HSE03 predicts that the (11-20) trigonal ScGaAlN3 surface (space group #156) (thickness t = 9.7 Å) has a calculated smallest direct gap of 2.787 eV. DFT-HSE06 gives an atomically thin sheet of monoclinic SnGeS3 (space group #14) (2L) a calculated smallest direct gap of 2.347 eV. In experiments on bulk SnGeS3 (P21/c), the band gap is 2.23 eV. HSE06@PBE gives a (001) slab of Na3PS4 (around 14 Å in thickness, indices relative to the ordered structure's axes, outermost S exchanged for O) a calculated smallest direct gap of 3.346 eV. DFT-HSE06 predicts that the (11-20) trigonal SnGe2SeTe2 surface (space group #156) (thickness t = 6.2 Å) has a calculated smallest direct gap of 0.836 eV. HSE06@PBE predicts that the (001) monoclinic BaTeO3 surface (space group #11) (thickness t = 6.8 Å) has a calculated smallest direct gap of 5.138 eV. Experimentally, bulk BaTeO3 (P21/m) has a smallest direct gap of 3.8 eV (powder, diffuse reflectance). DFT-HSE06 predicts that CsHClF (space group Ima2) has a calculated smallest direct gap of 6.633 eV. GLLB-SC gives the (11-20) hexagonal diamond Si surface (hydrogen-terminated film, 5.7 Å thick) a calculated smallest direct gap of 3.654 eV. As measured, bulk Si (diamond, Fd-3m) has a smallest direct gap of 3.4 eV (approximate). DFT-r2SCAN gives the (110) chalcopyrite BeSnAs2 surface (space group #122) (thickness t = 15.8 Å) a calculated smallest direct gap of 0.962 eV. DFT-HSE06 predicts that the (100) tetragonal LaCuOSe surface (space group #129) (thickness t = 8.1 Å) has a calculated smallest direct gap of 2.385 eV. In the lab, bulk LaCuOSe (ZrCuSiAs type, P4/nmm) shows a band gap of 2.8 eV. HSEsol predicts that WMoS3Se (space group Pm) has a calculated smallest direct gap of 2.033 eV. HSE06@PBE predicts that the (11-20) surface of wurtzite GaAs (space group P63mc) (10.0 Å film) has a calculated smallest direct gap of 1.923 eV. In experiments on bulk GaAs (F-43m), the band gap is 1.42 eV (300 K, bulk). DFT-HSE06 gives an atomically thin sheet of rhombohedral ordered InSe0.5S0.5 (space group #160) (4L) a calculated smallest direct gap of 1.684 eV. HSE06@PBE gives an atomically thin sheet of monoclinic ordered MoS1.5Se0.5 (space group #6) (1-layer slab) a calculated smallest direct gap of 2.123 eV. HSE06@PBE gives tetragonal GeSi5 (space group #119) a calculated smallest direct gap of 1.139 eV. DFT-HSE06 predicts that the (11-20) rhombohedral YLuSe2F2 surface (space group #166) (thickness t = 6.1 Å) has a calculated smallest direct gap of 2.970 eV. DFT-r2SCAN gives the (001) scheelite-type NaO4I surface (thickness t = 5.9 Å) (remark: doubtful) a calculated smallest direct gap of 3.133 eV. DFT-PBE gives a (001) slab of ScN (ca. 11 Å thick, outermost scandium exchanged for yttrium) (remark: doubtful: the gap is so narrow that the bands may be crossed or inverted) a calculated smallest direct gap of 0.042 eV. HSE06@PBE predicts that the (010) monoclinic NaOH surface (space group #11) (thickness t = 10.1 Å) has a calculated smallest direct gap of 4.385 eV. PBE+D3(BJ) gives an atomically thin sheet of 1T-SnSe2 (space group #164) (5L) a calculated smallest direct gap of 0.830 eV. Experimentally, bulk SnSe2 (P-3m1) has a smallest direct gap of 1.62 eV (optical measurement). HSE06@PBE gives a (10-10) slab of ZnTe (ca. 11 Å thick, outermost tellurium exchanged for sulfur) a calculated smallest direct gap of 2.058 eV. PBE0 gives the (010) surface of YSc2N3 (space group C2/m) (14.8 Å film) a calculated smallest direct gap of 1.952 eV. DFT-PBEsol predicts that the (110) orthorhombic Ta2O5 surface (space group #65) (thickness t = 11.1 Å) has a calculated smallest direct gap of 2.838 eV. As measured, bulk Ta2O5 (Amm2) has a band gap of 4.0 eV (powder, diffuse reflectance). DFT-HSE06 gives the (110) surface of thortveitite-type In2Ge2O7 (space group C2/m) (5.3 Å film) a calculated smallest direct gap of 3.326 eV. Measurements on bulk In2Ge2O7 (C2/m) find a band gap of 4.43 eV. MS2 predicts that gamma-TaNO has a calculated smallest direct gap of 2.623 eV. Experimentally, it has a smallest direct gap of 2.59 eV (powder, optical).